DFT results

Crystal, Space group, Case, Method, Remark, Result, experiment
Zn2Pb2S3Se, R3m, -, HSE06, -, theoretical minimum direct band gap 1.847 eV; reciprocal of the direction-averaged inverse hole effective mass 0.744 m₀, -
Be5Se2Te3, I-4m2, at 6 GPa, PBEsol, -, theoretical minimum direct band gap 1.569 eV, -
Ge2TeSe4S2, C2, -2% uniaxial strain along [010], HSE06, doubtful, theoretical minimum direct band gap 1.118 eV, -
SnCd2GeP4, I-4, -, MS-B86bl, -, theoretical minimum direct band gap 0.937 eV, -
Be2CuAlS4, I-42m, -, M06-SX, -, theoretical minimum direct band gap 3.780 eV, -
ZrNH, F-43m, -, HSE06, -, theoretical minimum direct band gap 2.906 eV, -
gallium(III) selenide, I41md, "(001) plane strained biaxially by +2.4%, remaining dimensions unchanged", HSE06, -, theoretical minimum direct band gap 2.646 eV, "unstrained Ga2Se3 (α, sphalerite, F-43m): smallest direct gap = 2.1 eV"
beryllium oxide, I4/m, (001)-plane biaxial strain: +3%, r²SCAN50, -, theoretical minimum direct band gap 11.20 eV, "unstrained BeO (wurtzite, P63mc): band gap = 10.6 eV"
Pb2MgS2Se, I4/mmm, -, PBEsol, -, theoretical minimum direct band gap 1.059 eV, -
AlGa2In3As6, C222, -, evGW0@r²SCAN, -, theoretical minimum direct band gap 0.967 eV, -
Pb3CdS3Se, R3m, -, LDA, -, theoretical minimum direct band gap 0.381 eV, -
Sr2Sc2O5, C2/m, -, B1WC, -, theoretical minimum direct band gap 5.109 eV, -